| compound | symmetry | case | functional | result | measured |
|---|---|---|---|---|---|
| Rb2Cu2SnTe4 | Ibam | - | hybrid DFT (HSE06) | theoretical E_g^dir 1.21 eV | - |
| CuAlSeS | I212121 | - | r²SCAN+rVV10 | mass density 4.25 g/cm³; energy relative to the most stable decomposition products 9 meV per atom; cohesive energy of the solid 4.25 eV/atom | - |
| Ba2NpO5 | C2/c | gap: HSE06, wavelength: 231, period: 93, width: 28, height: 140 | Meep, on r²SCAN with the gap of HSE06 | WGP extinction ratio at 231 nm 7.7 dB; optical transmission through the wire-grid polarizer (WGP) at 231 nm 76 % | - |
| LiInO2 | I41/amd | - | an independent-particle absorption spectrum (r²SCAN, shifted to HSE06's gap) | theoretical absorption onset relative to the band gap 0.82 eV; birefringence at a wavelength of 589 nm 0.016; n(589 nm) 1.95 | - |
| Cu2ZnSiSe4 | I-42m | temperature: 300 | Boltzmann equation in PET-MAD, on a structure that the potential relaxed and DFT didn't | off-diagonal share of the lattice thermal conductivity at 300 K in an MLIP-based BTE calculation 2.45 %; four-phonon scattering fraction for heat-carrying phonons at 300 K (BTE, MLIP) 14.2 %; Λ at κ_cum/κ_L = 0.5 (MLP-based phonon BTE, 300 K) 135.6 nm; lattice thermal conductivity κ_a at 300 K (Boltzmann transport, ML potential) 4.76 W m⁻¹ K⁻¹; phononic thermal conductivity κ_ph parallel to the crystallographic b axis at 300 K from the BTE with a machine learning potential (MLP) 4.76 W m⁻¹ K⁻¹; phonon thermal conductivity along the c axis at 300 K from the BTE with an ML potential 4.71 W m⁻¹ K⁻¹ | - |
| CuAlTe2 | I-42d | - | DFT (r2SCAN) | aa component of the lattice thermal conductivity tensor at 300 K (BTE with r2SCAN force constants) 9.92 W m⁻¹ K⁻¹; BTE-calculated b-direction phonon thermal conductivity κ_ph at 300 K in r2SCAN 9.92 W m⁻¹ K⁻¹; lattice thermal conductivity along the c axis at 300 K (BTE, r2SCAN) 9.79 W m⁻¹ K⁻¹; phonon MFP at 50% of cumulative κ_L at 300 K from the Boltzmann transport equation with r2SCAN 150.3 nm; isotope-pure κ_ph at T = 300 K, averaged over directions (BTE, r2SCAN) 10.11 W m⁻¹ K⁻¹; r2SCAN BTE 4ph share of heat-carrying phonon scattering at T = 300 K 15.5 % | thermal conductivity = 5.6 W/(m K) (300 K, less the electrons' part), thermal conductivity = 0.032 W/(cm K) (chalcopyrite) |
| Cr2Ta2O11 | R-3m | - | DFT (r2SCAN) | mass density 4.83 g/cm³; energy relative to the most stable decomposition products -26 meV per atom; cohesive energy of the solid 5.97 eV/atom | - |
| Li4Co3Sb5O16 | Cm | - | r²SCAN+rVV10 | quadrupole coupling eQV_zz of ¹²¹Sb 15.78 mm/s | - |
| β-La2WO6 | P2_12_12_1 | - | r²SCAN, for one domain at 0 K | magnitude of the longitudinal piezoelectric coefficient d_33 along c 0.0 pC/N | - |
| LiYPtSn | F-43m | - | r²SCAN+rVV10 | modulus of elasticity in shear 58 GPa; elastic modulus 146 GPa | - |
| (111)-oriented Sr5Ti5O13 surface | P-1 | - | DFT (r2SCAN) | surface energy 1.12 J/m² | - |
| CdIn2Po4 | I-4 | - | r²SCAN+rVV10 | theoretical VBM–CBM gap 0.35 eV | - |
| Li2AuIn | F-43m | - | DFT (r2SCAN) | magnetic moment per atom 0.00 μB/atom | - |
| spinel Fe2GeO4 | - | temperature: 300 | hybrid DFT (HSE06) | four-phonon scattering rate normalized to the total rate for heat-carrying phonons at 300 K (BTE at the HSE06 level) 3.4 %; cutoff MFP giving half of the total lattice thermal conductivity at 300 K by the BTE with the HSE06 hybrid functional 40.4 nm | - |
| MnTi2S6 | C2/m | - | hybrid DFT (HSE06) | theoretical VBM–CBM gap 0.63 eV | - |
| CaNb2O4 | Pbcn | - | DFT (r2SCAN) | mass density 5.47 g/cm³; energy relative to the most stable decomposition products 17 meV per atom; cohesive energy of the solid 6.67 eV/atom | - |